{"formula": "alpha2-Ti3Al", "xc": "SevenNet-l3i5 (machine-learned potential)", "remark": "without LO-TO splitting", "ω_max(Γ) [cm⁻¹]": 304}
{"formula": "orthorhombic InGaAl2P3As", "sg": "Amm2, no. 38", "case": "Amm2 order with 100% unlike pairs", "xc": "r²SCAN", "remark": "doubtful: it includes the strain energy of another functional's geometry", "heat of formation [eV/atom]": -0.56}
{"formula": "hexagonal Y5Si3C", "sg": "P63/mcm, no. 193", "xc": "LDA", "remark": "doubtful: the average over energy may be far from the value at the Fermi level itself, and can even change the other way", "average DOS within approximately ±0.4 eV of the Fermi level [states/eV per atom]": 0.591}
{"formula": "wurtzite MgO", "sg": "P63mc", "xc": "PW91", "V/N [Å3/atom]": 12.3, "experiment": "MgO (Fm-3m): volume 9.34 Å³/atom (300 K, diffraction)"}
{"formula": "tetragonal Pb2ZrNbO6", "sg": "P4mm, no. 99", "xc": "PBE", "density ρ [g/cm3]": 7.966, "mean nearest-neighbour distance [Å]": 2.091, "lattice parameter a [Å]": 5.823, "cell length c [Å]": 4.270, "closest interatomic contact involving lead [Å]": 2.558}
{"formula": "Hf11VO24", "sg": "Pmm2", "xc": "HSE06", "magnetic moment per atom [Bohr magnetons per atom]": 0.03}
{"formula": "cubic LiTiAg2", "sg": "Fm-3m, no. 225", "xc": "PET-OMAD-S (machine-learned potential)", "heat of formation [eV/atom]": 0.02}
{"formula": "orthorhombic WMo3S8", "sg": "Imm2, no. 44", "xc": "PET-OMat-S+D3(BJ) (machine-learned potential)", "V/N [Å3/atom]": 17.5}